YCoC (space group P42/mmc) by DFT (r2SCAN) -> lattice constant a 3.628 Å, lattice constant c 6.922 Å, density 5.828 g/cm³, mean distance to the nearest neighbour 2.045 Å, mean distance from Y to its 4 nearest neighbours 2.507 Å; vs observed: a = 3.65 Å (X-ray powder diffraction)
TlTeS (space group Cmcm), under 4.5 GPa pressure by DFT (PBEsol) -> lattice constant a 4.061 Å, lattice constant b 12.31 Å, lattice constant c 5.777 Å, density 8.370 g/cm³, mean distance to the nearest neighbour 2.756 Å, mean distance from the Tl site to its 6 nearest neighbours 2.866 Å
Zr2PtSi2 (space group Immm) by DFT (r2SCAN) -> lattice constant a 3.796 Å, lattice constant b 5.392 Å, lattice constant c 8.269 Å, density 8.511 g/cm³, mean distance to the nearest neighbour 2.551 Å, mean distance from Pt to its 4 nearest neighbours 2.429 Å
Sn2S3 (space group C2/m) by r2SCAN+rVV10 -> lattice constant a 6.661 Å, lattice constant b 3.845 Å, lattice constant c 9.286 Å, density 4.797 g/cm³, mean distance to the nearest neighbour 2.644 Å, β of the conventional cell 103.8 °; vs observed: Sn2S3 (ottemannite, Pnma): density = 4.806 g/cm³ (calculated from X-ray cell)
Mg3CdS3Se (space group Cm) by DFT (r2SCAN) -> lattice constant a 15.03 Å, lattice constant b 4.111 Å, lattice constant c 7.096 Å, density 3.092 g/cm³, mean distance to the nearest neighbour 2.476 Å, β of the conventional cell 118.0 °
Mg4RhCu (space group I422) by DFT (r2SCAN) -> lattice constant a 6.313 Å, lattice constant c 5.398 Å, density 4.070 g/cm³, mean distance to the nearest neighbour 2.691 Å, shortest distance from Mg to its first shell of neighbours 2.691 Å, longest distance from Mg to its first shell of neighbours 3.493 Å
Pt3TeS2Se3 (space group Cm) by r2SCAN+D3(BJ) -> lattice constant a 12.37 Å, lattice constant b 3.720 Å, lattice constant c 8.309 Å, density 8.888 g/cm³, mean distance to the nearest neighbour 2.471 Å, β of the conventional cell 97.90 °
AlB2-type ZrB2 (space group P6/mmm) by DFT (r2SCAN) -> lattice constant a 3.169 Å, lattice constant c 3.549 Å, density 6.071 g/cm³, mean distance to the nearest neighbour 2.069 Å, mean distance from Zr to its 12 nearest neighbours 2.549 Å; vs observed: a = 3.167, c = 3.529 Å, density = 6.085 g/cm³
zircon-type ScVO4 (space group I41/amd) by DFT (r2SCAN) -> lattice constant a 6.798 Å, lattice constant c 6.132 Å, density 3.748 g/cm³, mean distance to the nearest neighbour 1.778 Å, mean distance from V to its 4 nearest neighbours 1.707 Å; vs observed: a = 6.775, c = 6.136 Å (zircon), density = 3600 kg/m³, or 3.6 g/cm³
In3N2As (space group Cm) by DFT (r2SCAN) -> lattice constant a 6.526 Å, lattice constant b 11.40 Å, lattice constant c 3.767 Å, density 6.495 g/cm³, mean distance to the nearest neighbour 2.243 Å, mean distance from In to its 2 nearest neighbours 2.193 Å
GaAlAsSb (space group R3m) by DFT (r2SCAN) -> lattice constant a 4.186 Å, lattice constant c 41.03 Å, density 4.694 g/cm³, mean distance to the nearest neighbour 2.524 Å, shortest distance from Sb to its first shell of neighbours 2.599 Å, longest distance from Sb to its first shell of neighbours 2.670 Å
BaGa2Sn3 (space group P6/mmm) by DFT (r2SCAN) -> lattice constant a 6.461 Å, lattice constant c 4.687 Å, density 6.203 g/cm³, mean distance to the nearest neighbour 3.118 Å
Fr2NbSeCl5 (space group I4mm), -3% uniaxial strain parallel to [001] by DFT (r2SCAN) -> lattice constant a 7.609 Å, lattice constant c 10.33 Å, density 4.414 g/cm³, mean distance to the nearest neighbour 2.712 Å, shortest distance from Nb to its first shell of neighbours 2.330 Å, longest distance from Nb to its first shell of neighbours 2.580 Å
SrMgPdSn2 (space group F222) by DFT (r2SCAN) -> lattice constant a 6.440 Å, lattice constant b 6.441 Å, lattice constant c 12.07 Å, density 6.045 g/cm³, mean distance to the nearest neighbour 2.927 Å, mean distance from Sn to its 5 nearest neighbours 2.793 Å
LiSrAs (space group P63/mmc) by hybrid DFT (HSE06) -> lattice constant a 4.478 Å, lattice constant c 8.184 Å, density 3.960 g/cm³, mean distance to the nearest neighbour 2.823 Å
Ga3AlNAs3 (space group Pmm2) by DFT (r2SCAN) -> lattice constant a 3.778 Å, lattice constant b 3.840 Å, lattice constant c 10.54 Å, density 5.157 g/cm³, mean distance to the nearest neighbour 2.276 Å